Computed values

[rVV10] C4Cl3CoO4Ge (R3), at 2 GPa: volume per atom = 17.0 Å³/atom
[r2SCAN+rVV10] WRu2Co (Pmm2): volume per atom = 13.1 Å³/atom
[HSE06] FeBiO4 (I41/a), at 6 GPa (remark: doubtful: the run may have ended in a false, metastable or unconverged electronic or spin state): volume per atom = 11.5 Å³/atom
[r²SCAN] TiZrO4 (No. 12): volume per atom = 13.4 Å³/atom
[rVV10] CO2 (No. 136), initial space group P42/mnm (remark: doubtful: two programs disagree under rVV10): volume per atom = 14.0 Å³/atom; vs observed: CO2 (Pa-3): volume = 14.82 Å³/atom (150 K, diffraction)
[LDA] ScV2 (P6/mmm), +1% biaxial strain in the (0001) plane: volume per atom = 15.5 Å³/atom
[PET-OMat-S (machine-learned potential)] Mg3NbIr4 (No. 141): volume per atom = 15.4 Å³/atom
[HSE06] Al5P2AsSb2 (No. 44), at 1.5 gigapascals: volume per atom = 23.7 Å³/atom
[HSE06] Cr2FeGaN (No. 123) (remark: doubtful): volume per atom = 13.3 Å³/atom
[PBEsol] LaCoSi (No. 129): volume per atom = 19.1 Å³/atom
[r²SCAN] BaVAs2O8 (No. 12), at 15 gigapascals: volume per atom = 11.9 Å³/atom; vs observed: BaVAs2O8 (P21/c) at ambient pressure: volume = 13.99 Å³/atom (diffraction)
[PBEsol] ZrNb2Pt (No. 40), at 3 gigapascals: volume per atom = 17.4 Å³/atom
[HSE06] La4CoBiSb (No. 38), ε_[100] = -1.5%, uniaxial: volume per atom = 29.9 Å³/atom
[HSE06] MgLi2SiTe4 (No. 121): volume per atom = 30.2 Å³/atom
[vdW-DF-cx] BaLa2Cu (No. 166): volume per atom = 34.0 Å³/atom
[SG4] Nb3CoNi2Si3 (P3m1): volume per atom = 14.9 Å³/atom
[PBEsol] Zr4SiN5 (No. 166), at 2 gigapascals: volume per atom = 11.0 Å³/atom
[HSE06+D3] Xe (Fm-3m): volume per atom = 71.9 Å³/atom
[PBEsol] VFe2Al (No. 225), (001)-plane biaxial strain: +0.5%: volume per atom = 11.3 Å³/atom
[r²SCAN] 87R-SiC, (11-20)-plane biaxial strain: -1.2%: volume per atom = 10.1 Å³/atom; vs observed: unstrained SiC (R3m): volume = 10.34 Å³/atom (diffraction)
[r²SCAN] Ba2SnIn (No. 8), ε_[100] = -3%, uniaxial: volume per atom = 46.5 Å³/atom
[r²SCAN] HgZn2Cd2STe4 (P1): volume per atom = 30.3 Å³/atom
[rVV10] C4H5BrN2O (No. 2), at 3 gigapascals: volume per atom = 9.4 Å³/atom; vs observed: C4H5BrN2O (P-1) at ambient pressure: volume = 11.53 Å³/atom (293 K, diffraction)
[HSE06] Zr2Hf2S7Se (No. 8), at 4 gigapascals: volume per atom = 21.9 Å³/atom
[PET-MAD-S 1.6 (machine-learned potential)] Hf3NbRh12 (No. 229), at 8 gigapascals: volume per atom = 14.4 Å³/atom
[r2SCAN+rVV10] GeIBr (No. 12): volume per atom = 32.9 Å³/atom
[PET-OMat-S (machine-learned potential)] AlB2-type CrB2: volume per atom = 7.6 Å³/atom; vs observed: volume = 7.82 Å³/atom (diffraction)
[PET-OMat-S (machine-learned potential)] Ta3Co5 (No. 65), ε_[010] = -3.6%, uniaxial: volume per atom = 13.1 Å³/atom
[SevenNet-0 (machine-learned potential)] TaMoRuCo5 (Pmm2): volume per atom = 12.5 Å³/atom
[Stillinger-Weber (force field)] Zn8S6TeSe (No. 6): volume per atom = 21.4 Å³/atom
[r²SCAN] Ga4Al4P5As3 (No. 156): volume per atom = 21.3 Å³/atom
[SevenNet-l3i5+D3(BJ) (machine-learned potential)] Ga5Al3Se5S3 (No. 156): volume per atom = 23.4 Å³/atom